Computed values

formula, symmetry, system, experiment, theory, volume [A^3/atom]
Li2AgIn, F-43m, -, volume 17.74 Å³/atom (diffraction), DFT-PBE, 17.7
AuCu3Sn4, C2, -, -, DFT (LDA), 18.8
NbWMoS6, Cm, +1.5% (010) biaxial strain, -, r2SCAN+D3(BJ), 18.7
Zr2N2S, P63/mmc, +1.5% uniaxial strain along [1-100], unstrained Zr2N2S (P63/mmc): volume 14.47 Å³/atom (diffraction), DFT (LDA), 14.0
Sc2O3, R3m, uniaxially strained by +1.2% along [11-20], unstrained Sc2O3 (Ia-3): volume 11.80 Å³/atom (diffraction), CHGNet 0.3.0 (machine-learned potential), 12.6
NbSbBr, P3m1, -, -, vdW-DF-cx, 23.8
Cr3FeAs4, P2/m, -, -, PET-OMat-S (machine-learned potential), 15.8
ordered Ga0.5Al0.5P, Pmn2_1, -, -, GFN1-xTB (tight binding), 21.9
pyrochlore Gd2Mo2O7, -, -, -, DFT-PBEsol, 12.4
KLaSn2O6, P4/mmm, +1% biaxial strain in the (110) plane, -, DFT-PBE, 14.0
fcc Ir, -, -, volume 14.15 Å³/atom (diffraction), DFT-r2SCAN, 14.3
Rh2O3(II)-type Ga2O3, -, +2.4% (001) biaxial strain, "unstrained Ga2O3 (C2/m): volume 10.44 Å³/atom (273 K, diffraction)", DFT-PBEsol, 9.8
B2 YZn, -, -, volume 22.90 Å³/atom (diffraction), PET-OMat-S (machine-learned potential), 22.9
ordered HfSn0.5Ge0.5O4, Cm, -, -, DFT-r2SCAN, 13.5
ordered Zn0.5Hg0.5S0.5Te0.5, P3m1, -, -, DFT-PBE, 28.2
AuIn, P4/mmm, +3% uniaxial strain along [001], -, DFT-r2SCAN, 20.7